Computed values

compound  space group  case  lab value  method  remark  result
SiC  Imm2  -  SiC (R3m): volume = 10.33 Å³/atom (diffraction)  GFN1-xTB (tight binding)  -  average volume per atom 12.1 Å³/atom
orthorhombic NaFeMnO4  Imma  -  -  PBE+U  -  highest spin moment of any atom 4.260 μB
monoclinic ordered Hf0.5Zr0.5O2  C2/m  -  -  PBEsol  -  lattice parameter a 11.83 Å; unit cell dimension b 3.566 Å; c 6.177 Å; mass density 8.638 g/cm^3; mean nearest-neighbor separation 2.174 Å; angle β between the conventional lattice vectors a and c 100.0 degrees
monoclinic ZrSnS2Se2  P2/m  (100) biaxial strain, ε = -1.5%  -  optB88-vdW  -  mean density of states in a window of roughly ±0.2 eV centred on EF 0.184 states/eV per atom
zinc-blende cadmium(II) telluride  F-43m  -  longitudinal speed of sound = 3.35 km/s (zincblende), transverse speed of sound = 1.7 km/s (zincblende, 300 K), Debye temperature = 160.8 K (from elastic constants, limit T to 0 K)  PET-OMat-S+D3(BJ) (machine-learned potential)  -  longitudinal sound speed in the polycrystalline material 2.962 km/s; transverse elastic wave velocity in the polycrystal 1.295 km/s; Debye temperature derived from elastic moduli 133.4 K
cubic yttrium dialuminide (YAl2)  Fd-3m  -  -  SCAN  -  mean density of states in a window of roughly ±0.2 eV centred on EF 0.527 states/eV per atom
rhombohedral ScFe2BiO6  R3  -  -  SevenNet-0 (machine-learned potential)  -  average volume per atom 12.1 Å³/atom
monoclinic Ag2In2SeTe3  C2  -  -  PBEsol  -  lattice parameter a 13.96 Å; unit cell dimension b 6.340 Å; c 6.317 Å; mass density 6.014 g/cm^3; mean nearest-neighbor separation 2.666 Å; angle β between the conventional lattice vectors a and c 116.4 degrees
W2MoSi6  C222  +1% biaxial strain in the (001) plane  -  PET-OMAD-S (machine-learned potential)  -  min. optical phonon freq. at Γ (imag. as negative) 143.7 cm^-1
orthorhombic Tm4Ho8Ni5Sb  Immm  -  -  PBE  -  formation enthalpy -0.42 eV/atom
rock-salt strontium monotelluride  -  (001) biaxial strain, ε = +3%  -  PBEsol  without LO-TO splitting  top zone-centre optical mode 129 cm^-1
trigonal InGaSeTe  P3m1  -  -  r2SCAN  -  mean density of states in a window of roughly ±0.2 eV centred on EF 0.279 states/eV per atom; mean Fermi velocity ⟨vF⟩ 6.757 10⁵ m/s